| Crystal | Symmetry | Case | measured | Method | net spin moment [μB per atom] |
|---|---|---|---|---|---|
| LiFeP2O7 | P21 | +3% biaxial strain in the (001) plane | - | PBEsol | 0.45 |
| Cr2 Li3 Na1 O6 | P2/c | - | - | r²SCAN | 0.00 |
| O1 Rb1 Se1 Ti1 | Pmm2 | - | - | vdW-DF2 | 0.25 |
| Cr1 Ga4 | C2/m | biaxially strained by -2% in the (001) plane | - | LDA | 0.00 |
| CaFe2S4 | I41/amd | - | - | HSEsol | 0.00 |
| gamma-cobalt orthosilicate | - | ε_[001] = -1%, uniaxial | - | PBE | 0.86 |
| Ge1 Mn1 O3 | R-3 | lattice fixed to that of GeTiO<sub>3</sub> | - | r²SCAN | 0.60 |
| Ge1 Mn3 | P6<sub>3</sub>/mmc | +3.6% equibiaxial strain in (10-10), other strain components zero | unstrained Ge1 Mn3 (D0_22, I4/mmm): saturation moment per atom 0.23 μB (298 K, composition Mn3.4Ge) | PBE | 1.39 |
| Fe1 Ni1 Pd1 Pt1 | Pmmm | ε_[010] = +1%, uniaxial | - | PBEsol | 1.16 |
| N8 V1 Zr7 | P-3m1 | - | - | optB88-vdW | 0.12 |
| Re1 Se3 Ta1 Te1 | P3m1 | external pressure of 6 GPa | - | PBE+D3(BJ) | 0.00 |
| Cr7 Na6 O14 | R-3 | - | - | r²SCAN | 0.74 |
| manganese gallium selenide (MnGa<sub>2</sub>Se<sub>4</sub>) | I-42m | - | - | PBE | 0.00 |
| CrGe2S3 | Immm | - | - | PBEsol | 0.67 |
| F5 K3 Mn1 | P4/mbm | - | - | PBE+U | 0.56 |
| As1 Mn1 Sb1 V1 | P3m1 | external pressure of 2 GPa | - | PBEsol | 0.84 |
| Co3 Cu1 | Pmmm | - | - | PBEsol | 1.21 |
| Co3 Ge1 Ru1 Si3 | R3 | - | - | PBEsol | 0.12 |
| Nb1 O4 V1 | Cmmm | lattice fixed to that of TaNbO<sub>4</sub> | - | revTPSS | 0.29 |
| spinel ZnNi<sub>2</sub>O<sub>4</sub> | - | - | - | AM05 | 0.28 |
| Mo1 S6 Sn2 | C2/m | - | - | r2SCAN+rVV10 | 0.19 |
| Co1 Ni1 O2 | R-3m | +2.4% equibiaxial strain in (11-20), other strain components zero | - | PBEsol | 0.25 |
| Cr2 Hf1 N3 | I4/mmm | - | - | PBE | 0.93 |
| cubic perovskite BaFeO<sub>3</sub> | - | - | saturation moment per atom 0.7 μB (cubic perovskite, powder, in a saturating field, magnetisation) | PW91 | 0.70 |